Compound	Symmetry	Case	Method	Remark	Result	experiment
MgBi2O6	P42/mnm	+3% uniaxial strain along [110]	r²SCAN	-	unit-cell parameter a 4.930 Å; unit-cell parameter c 9.677 Å; density 7.601 g/cc; mean nearest-neighbour distance 2.093 Å; d$_{min}$(O–first shell) 2.067 Å; mean lateral strain ε$_{lat}$ -0.276 %	unstrained MgBi2O6 (P42/mnm): a = 4.826, c = 9.719 Å (powder)
silver aluminum disulfide	Pna2$_{1}$	+3% [001] uniaxial strain	r2SCAN+SOC	-	volume 21.5 Å³ per atom	unstrained AgAlS2 (P3m1): volume = 18.14 Å³/atom (diffraction)
LiCa	Pm-3m	-	PET-OMAD-S (machine-learned potential)	-	polycrystalline P-wave velocity 4.638 km/s; aggregate shear-wave velocity V$_{S}$ 2.619 km/s; elastic Debye temperature θ$_{D}$ 277.6 K	-
La4SiO8	C2/m	-	GGA-PBEsol	doubtful: two programs disagree under PBEsol	directional harmonic mean hole mass ⟨1/m$_{h}$*⟩⁻¹ 3.493 m0	-
La3Cu2Sn4	C2/m	-	r²SCAN	-	near-Fermi-level density of states (DOS, window half-width ≈ 0.2 eV) 0.427 states/eV per atom; G$_{Hill}$ 40.39 GPa; E$_{Hill}$ 101.0 GPa; VRH Poisson's ratio 0.250; polycrystalline P-wave velocity 4.152 km/s; aggregate shear-wave velocity V$_{S}$ 2.397 km/s	-
Pt$_{5}$MnSb	P4/mmm	-	MACE-MPA-0 (machine-learned potential)	-	G$_{Hill}$ 61.76 GPa; E$_{Hill}$ 167.1 GPa; C$_{11}$ 245.3 GPa; C$_{12}$ 162.2 GPa; C$_{13}$ 156.6 GPa; C$_{33}$ 256.8 GPa	-
W$_{4}$Ti$_{5}$	P-3m1	-	GGA-PBEsol	-	near-Fermi-level density of states (DOS, window half-width ≈ 0.2 eV) 1.406 states/eV per atom	-
TiMo4	C2/m	+1% biaxial strain in the (010) plane	r²SCAN	-	volume 15.8 Å³ per atom	-
NiVBaP$_{2}$	I-4m2	(001) biaxial strain, ε = +2%	GGA-PBEsol	-	near-Fermi-level density of states (DOS, window half-width ≈ 0.2 eV) 0.393 states/eV per atom; spin polarisation of the electronic states near the Fermi level 53.78 %; maximum atom-resolved spin moment 0.975 μ_B; MAE (positive for easy axis) 0.006 meV atom⁻¹; magneto-crystalline anisotropy energy (MAE) per volume (positive values favour an easy axis) 0.051 MJ/m³; orbital contribution to the magnetic moment of the most magnetic element -0.006 μ_B	-
SiGeO4	P21	-	B1WC	-	calculated smallest direct gap 5.645 eV	-
TaNiCo$_{8}$Nb$_{2}$	P3m1	-	SevenNet-0 (machine-learned potential)	without LO-TO splitting	highest phonon wavenumber at q = 0 (without LO–TO splitting) 336 cm⁻¹	-
YAlN2	C2/m	on the lattice of YScN2	WC	-	calculated smallest direct gap 1.552 eV	-
Ni3SbI3	Pm	-	PET-OMat-S (machine-learned potential)	-	bulk modulus K 37 GPa	-
Ni3Cu2Al	C2/m	-	EAM (force field)	doubtful; without LO-TO splitting	highest phonon wavenumber at q = 0 (without LO–TO splitting) 315 cm⁻¹	-
Al$_{4}$CoU	P-62m	+2% [0001] uniaxial strain	GGA-PBEsol	-	calculated E$_{g}$ 0.00 eV	-
PbCo$_{2}$Mg	P4/mmm	-	MACE-MPA-0 (machine-learned potential)	-	bulk modulus K 98 GPa	-
SnAl$_{2}$GaRhSc$_{3}$Ge	Pm	-	r2SCAN+rVV10	-	near-Fermi-level density of states (DOS, window half-width ≈ 0.4 eV) 0.336 states/eV per atom	-
Cu$_{4}$Ti$_{3}$Nb$_{2}$	P-3m1	-	r²SCAN	-	bulk modulus K 152 GPa	-
Al$_{3}$In$_{2}$PAs$_{4}$	Imm2	-	r2SCAN+D3(BJ)	-	calculated smallest direct gap 1.594 eV	-
C$_{5}$H$_{5}$N$_{3}$O	P-1	under 8 GPa	rVV10	-	volume 7.4 Å³ per atom	C5H5N3O (P-1) at ambient pressure: volume = 9.55 Å³/atom (10 K, diffraction)
Be4OsGe	F-43m	on the lattice of Be4FeGe	LDA	-	near-Fermi-level density of states (DOS, window half-width ≈ 0.2 eV) 0.124 states/eV per atom	-
Pt$_{5}$W	P-62m	-	r²SCAN	-	enthalpy of formation -0.17 eV per atom	-
CoNiAl4O8	F-43m	-	MACE-MPA-0 (machine-learned potential)	not the ground state; without LO-TO splitting	highest phonon wavenumber at q = 0 (without LO–TO splitting) 697 cm⁻¹	-
chalcopyrite copper aluminum selenide	-	-	GGA-PBEsol	-	G$_{Hill}$ 29.58 GPa; E$_{Hill}$ 78.26 GPa; C$_{11}$ 98.33 GPa; C$_{12}$ 60.06 GPa; C$_{13}$ 61.86 GPa	-